DFT results

In the lab, CaS (Fm-3m) at ambient pressure shows a highest zone-centre phonon of 229 cm⁻¹ (single crystal, infrared reflection). At the DFT (LDA) level, rock-salt CaS (space group Fm-3m) (at 1 GPa) (remark: without LO-TO splitting) shows a top zone-centre optical mode of 250 cm⁻¹.
Measurements on unstrained CeO2 (fluorite, Fm-3m) find a highest zone-centre phonon of 465 cm⁻¹. At the DFT (r2SCAN) level, ceria (CeO2) (+2% equibiaxial strain in (001), other strain components zero) (remark: without LO-TO splitting) shows a top zone-centre optical mode of 429 cm⁻¹.
According to PET-OMAD-S (machine-learned potential), D022 TiAl3 (space group No. 139) (under 6 GPa pressure) (remark: without LO-TO splitting) has a top zone-centre optical mode of 363 cm⁻¹.
Measurements on CdSe (F-43m) find a zone-centre TO phonon of 169 cm⁻¹ (zincblende, 300 K). According to PET-OMAD-S (machine-learned potential), sphalerite-type CdSe (remark: without LO-TO splitting) has a top zone-centre optical mode of 167 cm⁻¹.